| Crystal | Symmetry | Case | Method | Remark | Result | measured |
|---|---|---|---|---|---|---|
| ordered Mg0.5Hg0.5Te | P-4m2 | +0.5% biaxial strain in the (001) plane | PBEsol | - | energy relative to the unstrained cell 0.194 meV/atom; mean in-plane stress, positive in tension 0.183 GPa | - |
| AgCu2I4 | P-42m | -1.2% biaxial strain in the (001) plane | PET-MAD-S 1.6 (machine-learned potential) | - | lowest optical phonon at the zone centre (negative if imaginary) 42.11 cm⁻¹ | - |
| L12 ZrAl3 | Pm-3m | at 3 GPa | r²SCAN | - | volume 16.6 Å³/atom | ZrAl3 (I4/mmm) at ambient pressure: volume 17.34 Å³/atom (diffraction) |
| Al2Te3 | Imm2 | - | r²SCAN | - | computed smallest direct gap 1.410 eV | Al2Te3 (hexagonal, P63mc): band gap 2.3 eV |
| In3Sc | I4/mmm | on the lattice of YIn3 | r²SCAN | - | phonon-limited resistivity at 300 K 21.2 μΩ cm | - |
| GeSi5 | Imm2 | +3% uniaxial strain along [001], other dimensions held | HSE06 | - | computed band gap 1.00 eV | - |
| KCsTe | R-3m | - | MACE-MPA-0 (machine-learned potential) | - | elastic constant C44 4.92 GPa; Poisson's ratio (Hill average) 0.332; longitudinal speed of sound in a polycrystal 2.311 km/s; transverse speed of sound in a polycrystal 1.158 km/s; elastic Debye temperature 103.4 K | - |
| Ga6Se5S | P3m1 | at 3 GPa | evGW@r2SCAN | - | computed band gap 1.92 eV | - |
| Al2InP3 | P3m1 | -0.5% biaxial strain in the (0001) plane | GFN1-xTB (tight binding) | - | volume 22.9 Å³/atom | - |
| Ruddlesden–Popper Ti2Sr3O7 | I4/mmm | +0.8% biaxial strain in the (001) plane | r2SCAN+D3(BJ)-ATM | - | volume 13.0 Å³/atom | unstrained Ti2Sr3O7 (I4/mmm): volume 12.92 Å³/atom (diffraction) |
| InAl5As6 | P-31m | -3% uniaxial strain along [1-100], other dimensions held | BEEF-vdW | - | density of states within about 0.4 eV of the Fermi level 0.313 states/eV per atom; energy relative to the unstrained cell 6.037 meV/atom; uniaxial stress, positive in tension -3.511 GPa | - |
| Ir2CuAl4 | R-3m | +1.5% shear strain between [1-100] and [11-20] | HISS | - | density of states within about 0.2 eV of the Fermi level 0.151 states/eV per atom; energy relative to the unstrained cell 1.027 meV/atom; shear stress 1.477 GPa | - |
| LuAcNa2S4 | P2/m | on the lattice of Na2AcLuSe4 | HSE06 | without LO-TO splitting | highest zone-center phonon frequency 255 cm-1 | - |
| Sc2Mn2CoNi3 | Fmmm | - | SevenNet-l3i5 (machine-learned potential) | doubtful: it relaxed to a cell whose proportions differ from the given one's by over 8% | shear modulus (Hill average) 28.71 GPa; Young's modulus (Hill average) 80.35 GPa; Poisson's ratio (Hill average) 0.399; longitudinal speed of sound in a polycrystal 5.078 km/s; transverse speed of sound in a polycrystal 2.079 km/s; elastic Debye temperature 293.6 K | - |
| Pb4AgAu | P4/mmm | - | r²SCAN | - | lowest optical phonon at the zone centre (negative if imaginary) 28.22 cm⁻¹ | - |
| CuRuHf2 | Fm-3m | - | r²SCAN | - | volume 16.9 Å³/atom | - |
| CrMo2W | F-43m | -2.25% biaxial strain in the (001) plane, other dimensions held | MACE-MPA-0 (machine-learned potential) | without LO-TO splitting | highest zone-center phonon frequency 292 cm-1 | - |
| RbVCl3 | P63/mmc | - | PBEsol | not the ground state; without LO-TO splitting | highest zone-center phonon frequency 335 cm-1 | - |
| BiSc2Se | R-3m | - | HSE06 | - | formation energy -1.27 eV/atom | - |
| Al6GaSb4As3 | R3m | - | PBEsol | - | formation energy -0.22 eV/atom | - |
| epsilon-InSe | P-6m2 | - | HSE06+D3 | - | computed smallest direct gap 1.219 eV | band gap 1.31 eV (4 K, near-band-edge photoluminescence peak) |
| Al3Ga2PSb4 | R3m | +3% shear strain between [0001] and [11-20] | r²SCAN | without LO-TO splitting | highest zone-center phonon frequency 419 cm-1 | - |
| ZnZr3 | Pmmm | - | PBEsol | without LO-TO splitting | highest zone-center phonon frequency 198 cm-1 | - |
| SnSi5 | P3m1 | - | optB88-vdW | - | volume 22.8 Å³/atom | - |